{"compound": "HgPNI2", "space_group": "#38", "system": "external pressure of 2 GPa", "method": "rev-vdW-DF2", "calculated energy band gap [eV]": 0.76}
{"compound": "ZrTiSi2", "space_group": "#26", "system": "under biaxial strain of -2.4% in the (001) plane", "method": "SevenNet-l3i5 (machine-learned potential)", "cell volume per atom [A^3/atom]": 16.2}
{"compound": "CuCo2Pd", "space_group": "#99", "method": "DFT-LDA", "net magnetic moment μ [Bohr magnetons per atom]": 0.84}
{"compound": "CsMnCl3", "space_group": "#160", "method": "r2SCAN meta-GGA", "remark": "doubtful: it includes the strain energy of another functional's geometry", "enthalpy of formation [eV/atom]": -1.94, "lab value": "CsMnCl3 (CsMnCl3-I, rhombohedral, R-3m): formation enthalpy = -228.8 kcal/mol (298 K, solution calorimetry)"}
{"compound": "Mg2AlNbO6", "space_group": "#146", "system": "ordered, space group R3, 54% unlike pairs", "method": "GGA-PBE", "density [g/cm3]": 4.193, "nearest-neighbor distance averaged over all atoms [Å]": 1.926, "lattice parameter a [Å]": 5.105, "c-axis length [Å]": 27.85}
{"compound": "Hf4SSe5Te2", "space_group": "#156", "method": "PBE+D3(BJ)", "calculated energy band gap [eV]": 0.00}
{"compound": "LiPd7", "space_group": "Fm-3m", "method": "r2SCAN meta-GGA", "density of states within about 0.2 eV of the Fermi energy [states/eV per atom]": 1.423, "isotropic shear modulus μ (Hill approximation) [GPa]": 48.03, "Hill Young's modulus EH [GPa]": 131.1, "C11 [GPa]": 200.1, "C12 [GPa]": 142.6, "C44 [GPa]": 67.73}
{"compound": "C40 CrSi2", "system": "-2.4% [0001] uniaxial strain", "method": "PET-MAD-S 1.6 (machine-learned potential)", "cell volume per atom [A^3/atom]": 11.5, "lab value": "unstrained CrSi2 (P6422): volume = 12.02 Å³/atom (diffraction)"}
{"compound": "antiperovskite Co3SnC", "space_group": "Pm-3m", "method": "GGA-PBE", "net magnetic moment μ [Bohr magnetons per atom]": 0.35}
{"compound": "GeSiN2O", "space_group": "#9", "system": "under biaxial strain of -3% in the (010) plane", "method": "DFT-LDA", "remark": "doubtful", "reciprocal of the direction-averaged inverse hole effective mass [m₀]": 2.162}
{"compound": "Ga4PAs3", "space_group": "#160", "system": "-4.5% [0001] uniaxial strain", "method": "GGA-PBE", "electron effective mass [m₀]": 0.13, "lab value": "GaP0.25As0.75 (alloy, F-43m): electron mass = 0.15 m_e (5.7e+18 carriers per cm³, 300 K, n-type, reflectivity and Faraday rotation)"}
{"compound": "BeMgO2", "space_group": "P3m1", "method": "GGA-PBE", "electron effective mass [m₀]": 0.42}
{"compound": "MoSSe", "space_group": "#187", "system": "under biaxial strain of +1.5% in the (0001) plane", "method": "GFN1-xTB (tight binding)", "remark": "doubtful: it relaxed to a cell whose proportions differ from the given one's by over 8%", "E_strained − E_unstrained [meV/atom]": 4.441, "mean biaxial stress (tension positive) [GPa]": 2.426}
{"compound": "wurtzite InN", "space_group": "#186", "method": "mBJ", "calculated energy band gap [eV]": 0.84, "lab value": "band gap = 0.7 eV (wurtzite, 298 K, approximate)"}
{"compound": "cubic perovskite CsCdF3", "space_group": "Pm-3m", "system": "+1% uniaxial strain along [110]", "method": "GGA-PBEsol", "cell volume per atom [A^3/atom]": 17.9}
{"compound": "LiAsF6", "space_group": "#148", "method": "GGA-PBEsol", "static dielectric constant ε0": 5.7}
{"compound": "Sc3Ga2N5", "space_group": "I4/mmm", "method": "TPSS", "remark": "doubtful: it includes the strain energy of another functional's geometry", "enthalpy of formation [eV/atom]": -1.18}
{"compound": "YSc2AlN4", "space_group": "#139", "method": "r2SCAN meta-GGA", "electron effective mass [m₀]": 0.30}
{"compound": "MnNiSSe", "space_group": "#26", "system": "-1% [100] uniaxial strain", "method": "GGA-PBEsol", "d_max from Se to its first coordination shell [Å]": 2.467}
{"compound": "TiTa2NbCo8", "space_group": "R3m", "system": "+1.6% uniaxial strain along [0001]", "method": "r²SCAN+rVV10", "calculated energy band gap [eV]": 0.00}
{"compound": "Hf2SSe3", "system": "2D form, in-plane εxx = εyy = +6%", "method": "GGA-PBEsol", "VBM depth below vacuum [eV]": 6.09}
{"compound": "Sn2Ge5Si5", "space_group": "#6", "method": "GGA-PBE", "cell volume per atom [A^3/atom]": 24.4}
{"compound": "PtPd2NiSi4", "space_group": "Pm", "system": "+1.5% biaxial strain in the (001) plane", "method": "GGA-PBEsol", "lattice parameter a [Å]": 5.514, "lattice parameter b [Å]": 3.528, "c-axis length [Å]": 5.835, "density [g/cm3]": 8.470, "nearest-neighbor distance averaged over all atoms [Å]": 2.379, "shortest Si–neighbor distance in the first coordination shell [Å]": 2.352}
{"compound": "TaNbTiN3", "space_group": "#38", "method": "SevenNet-0 (machine-learned potential)", "bulk modulus B [GPa]": 312}